Computed values

According to r2SCAN, orthorhombic NbVO5 [No. 40] (+2.4% (001) biaxial strain) has an E(ε) − E(0) of 3.953 meV per atom and an average of the two in-plane principal stresses (tension taken as positive) of 1.338 GPa. At the LDA level, hexagonal RbZnBi [No. 187] shows an average volume per atom of 33.3 Å3/atom. At the r2SCAN+SOC level, cubic FeMn [No. 221] (remark: doubtful) shows a magnetic moment of 2.49 μB per atom. At the GFN1-xTB (tight binding) level, Ga5P2As2Sb [I-4m2] shows an average volume per atom of 24.3 Å3/atom. According to PBEsol, tetragonal AgMg2GaTe4 [No. 121] has a harmonic average of the effective mass of holes over crystal directions of 0.293 m₀, a G_VRH of 13.75 GPa, a modulus of elasticity (Hill average) of 37.15 GPa, an elastic stiffness c11 of 53.29 GPa and an elastic stiffness c12 of 36.43 GPa. At the PBEsol level, YMoGe [P4/nmm] (on the lattice of YTaGe) (remark: without LO-TO splitting) shows a highest optical phonon frequency at Γ of 238 cm⁻¹. According to optB88-vdW, hexagonal TiSe2 (titanium(IV) selenide) [No. 186] (+0.8% (0001) biaxial strain) has an average volume per atom of 23.1 Å3/atom. Measurements on unstrained TiSe2 (P-3m1) find a volume of 21.60 Å³/atom (diffraction). At the PET-MAD-S 1.6+D3(BJ) (machine-learned potential) level, monoclinic CdHgSe2 [No. 8] (+0.75% (001) biaxial strain) shows a frequency of the lowest Γ-point optical mode (negative values denote imaginary frequencies) of 18.45 cm⁻¹. At the MACE-MPA-0 (machine-learned potential) level, cubic HfFe4Pd [No. 216] (+6.75% [110]/[001] shear strain) shows a frequency of the lowest Γ-point optical mode (negative values denote imaginary frequencies) of 108.5 cm⁻¹. According to BLYP, monoclinic MnVCo6Si4 [No. 12] (cell parameters taken from MnVCo6Ga4) has a N(E) within ~0.4 eV of EF of 0.739 states/eV per atom, a DOS spin polarization near EF of 4.22 % and a maximum atom-resolved spin moment of 3.127 μB. At the AM05 level, orthorhombic HfTi2Re [No. 71] (remark: doubtful: it includes the strain energy of another functional's geometry) shows a formation enthalpy of -0.23 eV atom⁻¹. According to r2SCAN, LiScAlBiO6 [R3] (+3% uniaxial strain along [1-100]) has an average volume per atom of 11.1 Å3/atom. At the LDA level, tetragonal Hg2Mg2Se3Te [No. 115] (-0.8% (100) biaxial strain) shows an E(ε) − E(0) of 0.789 meV per atom and an average of the two in-plane principal stresses (tension taken as positive) of -0.566 GPa. At the r2SCAN level, rhombohedral Ba2LaRuO6 [No. 148] (uniaxial ε_[0001] = +2%, ε⊥ = 0) (remark: not the ground state) shows a maximum atom-resolved spin moment of 1.831 μB, an E(ε) − E(0) of 3.220 meV per atom and a tension-positive uniaxial stress of 3.196 GPa. Experimentally, unstrained Ba2LaRuO6 (P-1) has an ordered moment of 1.96 μB (powder, for Ru, neutron diffraction). According to r2SCAN+rVV10, 3R-tantalum(IV) selenide [No. 160] (under 6 GPa) has a N(E) within ~0.2 eV of EF of 0.732 states/eV per atom and an average Fermi velocity of 3.026 10⁵ m/s. At the PET-MAD-S 1.6 (machine-learned potential) level, rhombohedral B4P2AsSb [No. 160] shows a formation enthalpy of -0.10 eV atom⁻¹.